First-principles data

HSE03 predicts that pyrochlore-type scandium disilicate ([001]–[110] shear strain: +4.5%) has a calculated E_gap of 5.24 eV.
HSE06+D3 predicts that ScSbSe3 (P21/m) (-0.8% biaxial strain in the (001) plane) has a calculated min. direct gap of 1.495 eV, a directional harmonic mean hole mass ⟨1/mh*⟩⁻¹ of 0.653 m_e, a strain energy per atom of 1.067 meV atom⁻¹ and an average in-plane normal stress (+ tensile, − compressive) of -0.772 GPa.
r2SCAN predicts that Ga2AlN3 (C222, no. 21) has a volume of 11.1 Å³/atom.
r2SCAN gives VMnIrNi (Pmmm) (remark: doubtful) a heat of formation of -0.40 eV per atom.
r2SCAN predicts that Cd2ZnS2Te (P3m1, no. 156) has a unit-cell parameter a of 4.184 Å, a unit-cell edge length c of 10.46 Å, a ρ of 5.046 g/cm^3, a nearest-neighbor distance averaged over all atoms of 2.534 Å, a minimum distance from S to its nearest neighbors of 2.493 Å and a longest center-to-vertex distance in the S coordination polyhedron of 2.559 Å.
evGW@r2SCAN gives CrFBr2 (Immm, no. 71) (at the lattice parameters of CrFCl2) a calculated E_gap of 3.99 eV.
RPA@r2SCAN gives TiMoCo6 (Fm-3m, no. 225) a heat of formation of -0.06 eV per atom.
HSE06 predicts that ZnNi5 (P-62m, no. 189) (remark: doubtful: it includes the strain energy of another functional's geometry) has a heat of formation of -0.04 eV per atom.
rev-vdW-DF2 predicts that TaMn2S6 (C2/m) (spins ferromagnetic) has a heat of formation of -0.87 eV per atom.
PBEsol gives Nb4TaC4 (I4/m, no. 87) a near-Fermi-level density of states (DOS, window half-width ≈ 0.2 eV) of 0.346 states/eV per atom.
OFR2 predicts that PdSn4 (Ccce, no. 68) (+3% biaxial (001) strain at constant perpendicular cell length) (remark: doubtful) has a near-Fermi-level density of states (DOS, window half-width ≈ 0.2 eV) of 0.431 states/eV per atom.
PBEsol gives Co3PtAl4 (Pmmm, no. 47) (at the lattice parameters of Ru3PtAl4) a net spin moment of 0.18 Bohr magnetons per atom.
HSE06 predicts that CsTaAs2O8 (C2/m, no. 12) (+0.5% (010) biaxial strain) has a longest center-to-vertex distance in the As coordination polyhedron of 1.705 Å and a strain along the (010) plane normal of -0.156 %.
PET-OMat-S (machine-learned potential) gives Nb7Mn (I4/mmm, no. 139) a shear modulus (VRH average) of 15.82 GPa, a Hill-averaged Young's modulus of 46.11 GPa, a C11 of 199.1 GPa, a C12 of 190.1 GPa, a C13 of 145.9 GPa and a C33 of 243.5 GPa.
PBEsol predicts that W5CoRu5Pt (Imm2, no. 44) has a near-Fermi-level density of states (DOS, window half-width ≈ 0.4 eV) of 0.858 states/eV per atom.
r2SCAN gives ZrSeTe (I212121) (+1% uniaxial strain along [010]) a median of the energy distribution of optical transitions of 3.833 eV.
PBEsol+SOC predicts that MnAs2O6 (P-31m, no. 162) (up-up-down spin configuration) has a net spin moment of 0.19 Bohr magnetons per atom.
PET-OMat-S (machine-learned potential) gives ordered Hf0.6Zr0.4O2 (R-3m, no. 166) a shear modulus (VRH average) of 110.7 GPa, a Hill-averaged Young's modulus of 287.6 GPa, a C11 of 379.6 GPa, a C12 of 142.4 GPa, a C13 of 194.7 GPa and a C33 of 327.4 GPa.
r2SCAN+D3(BJ)-ATM+SOC predicts that Ir3Se2Te4 (C2/m, no. 12) ([100] axis strained uniaxially by +1.5%) has a near-Fermi-level density of states (DOS, window half-width ≈ 0.2 eV) of 0.180 states/eV per atom.
MGGAC gives MgTe (magnesium telluride) (F-43m, no. 216) a directional harmonic mean hole mass ⟨1/mh*⟩⁻¹ of 0.544 m_e.
PET-MAD-S 1.6 (machine-learned potential) gives Cd5Pb2Se7 (R3m, no. 160) a minimum optical phonon frequency ω_min at the Γ point (imaginary modes negative) of -27.10 cm^-1.
HSE06 gives Mg2HgZnS4 (R3m) (R3m order with 30% unlike pairs) a volume of 22.8 Å³/atom.
revTPSS gives YVS4 (I4_1/a, no. 88) a calculated min. direct gap of 0.608 eV.
HSE06+D3 gives C18H8N4O2 (C2/m, no. 12) a calculated E_gap of 2.87 eV.
HSE06 gives Nb2MoGe2 (P4/mbm, no. 127) a calculated E_gap of 0.00 eV.
r2SCAN gives Ti2CrIr2NiIn2 (P-4m2, no. 115) (remark: doubtful) a heat of formation of -0.45 eV per atom.
evGW0@r2SCAN predicts that B2SbAs (Cm, no. 8) ([100] axis strained uniaxially by +2%) has a calculated min. direct gap of 1.196 eV.
EAM (force field) gives Ag2Cu4Al (R3m, no. 160) (remark: without LO-TO splitting) a highest phonon wavenumber at q = 0 (without LO–TO splitting) of 265 cm^-1.
Measurements on unstrained InSb (F-43m) find a volume of 34.12 Å³/atom (diffraction). SG4 predicts that zinc blende indium antimonide (F-43m, no. 216) (+0.8% (110) biaxial strain) has a volume of 34.9 Å³/atom.
HSE06 gives TaCu (P21/m) an incompressibility of 171 GPa.
r2SCAN gives TaIr3Al2 (P4/mmm, no. 123) (under an applied pressure of 5 GPa) a ΔV/V0 of -1.775 %.
SCAN+rVV10 gives XeC2O4F2 (C2/m, no. 12) (under an applied pressure of 1.5 GPa) an effective mass of electrons of 2.13 m_e.